{"formula": "Ga3AlP2Sb2", "sg": "#25", "xc": "HSE06", "remark": "without LO-TO splitting", "highest optical phonon frequency at Γ [1/cm]": 399}
{"formula": "MgSc2Ta", "sg": "#65", "xc": "PET-MAD-S 1.6 (machine-learned potential)", "remark": "without LO-TO splitting", "highest optical phonon frequency at Γ [1/cm]": 212}
{"formula": "Mg2HgO3", "sg": "#166", "xc": "SevenNet-0 (machine-learned potential)", "remark": "without LO-TO splitting", "highest optical phonon frequency at Γ [1/cm]": 667}
{"formula": "In5GaAs3PSb2", "sg": "P1", "xc": "PET-MAD-S 1.6 (machine-learned potential)", "remark": "without LO-TO splitting", "highest optical phonon frequency at Γ [1/cm]": 302}
{"formula": "ilmenite-type ZnGeO3", "sg": "R-3", "xc": "r²SCAN", "remark": "without LO-TO splitting", "highest optical phonon frequency at Γ [1/cm]": 708}
{"formula": "In2Ga3P2As3", "sg": "Imm2", "case": "+1% biaxial strain in the (001) plane", "xc": "GGA-PBEsol", "remark": "without LO-TO splitting", "highest optical phonon frequency at Γ [1/cm]": 335}
{"formula": "CaAlAsO", "sg": "P63mc", "xc": "GGA-PBEsol", "remark": "without LO-TO splitting", "highest optical phonon frequency at Γ [1/cm]": 772}
{"formula": "InAl4P5", "sg": "#160", "xc": "GGA-PBEsol", "remark": "without LO-TO splitting", "highest optical phonon frequency at Γ [1/cm]": 465}
{"formula": "Zn2HfO4", "sg": "Pbam", "xc": "GGA-PBEsol", "remark": "without LO-TO splitting", "highest optical phonon frequency at Γ [1/cm]": 684}
{"formula": "PtSi2", "sg": "Fm-3m", "xc": "GGA-PBEsol", "remark": "without LO-TO splitting", "highest optical phonon frequency at Γ [1/cm]": 303}
{"formula": "Ga5P2AsSb2", "sg": "#119", "xc": "GGA-PBEsol", "remark": "without LO-TO splitting", "highest optical phonon frequency at Γ [1/cm]": 340}
{"formula": "Ni3InSn2", "sg": "#191", "case": "+1.5% (0001) biaxial strain", "xc": "GGA-PBEsol", "remark": "without LO-TO splitting", "highest optical phonon frequency at Γ [1/cm]": 251}
{"formula": "PdGeS4", "sg": "#10", "xc": "optPBE-vdW", "remark": "without LO-TO splitting", "highest optical phonon frequency at Γ [1/cm]": 341}
{"formula": "NiSiP", "sg": "#216", "xc": "LDA", "remark": "without LO-TO splitting", "highest optical phonon frequency at Γ [1/cm]": 266}
{"formula": "Rb2HfI6", "sg": "#148", "xc": "r2SCAN+D3(BJ)", "remark": "without LO-TO splitting", "highest optical phonon frequency at Γ [1/cm]": 153}
{"formula": "L12 Fe3Ga", "case": "biaxially strained by +2% in the (001) plane, cell otherwise fixed", "xc": "vdW-DF2", "remark": "without LO-TO splitting", "highest optical phonon frequency at Γ [1/cm]": 239}
{"formula": "NiPtH6", "sg": "#148", "xc": "r²SCAN", "remark": "without LO-TO splitting", "highest optical phonon frequency at Γ [1/cm]": 2097}
{"formula": "CaGeN", "sg": "#129", "case": "+3% uniaxial deformation along [001], cell otherwise fixed", "xc": "r²SCAN", "remark": "without LO-TO splitting", "highest optical phonon frequency at Γ [1/cm]": 700}
{"formula": "V5Mo", "sg": "#164", "case": "+1.2% (0001) biaxial strain", "xc": "r²SCAN", "remark": "without LO-TO splitting", "highest optical phonon frequency at Γ [1/cm]": 287}
{"formula": "BiSbOS2", "sg": "#129", "xc": "HSE06+D3(BJ)", "remark": "without LO-TO splitting", "highest optical phonon frequency at Γ [1/cm]": 520}
{"formula": "PbSi5", "sg": "#12", "case": "+2.4% (001) biaxial strain", "xc": "GGA-PBEsol", "remark": "without LO-TO splitting", "highest optical phonon frequency at Γ [1/cm]": 476}
{"formula": "MgTiO3", "sg": "#62", "case": "with the lattice vectors of MgSiO3", "xc": "GGA-PBEsol", "remark": "without LO-TO splitting", "highest optical phonon frequency at Γ [1/cm]": 942, "measured": "unstrained MgTiO3 (R-3): highest zone-centre phonon = 714 cm⁻¹ (powder, 293 K, Raman spectroscopy)"}
{"formula": "Ca3BeN2O", "sg": "#123", "xc": "HSE06", "remark": "without LO-TO splitting", "highest optical phonon frequency at Γ [1/cm]": 1262}
{"formula": "NaLi2MoF6", "sg": "#148", "case": "under uniaxial strain of -3% in the [0001] direction", "xc": "LC-ωPBE", "remark": "without LO-TO splitting", "highest optical phonon frequency at Γ [1/cm]": 539}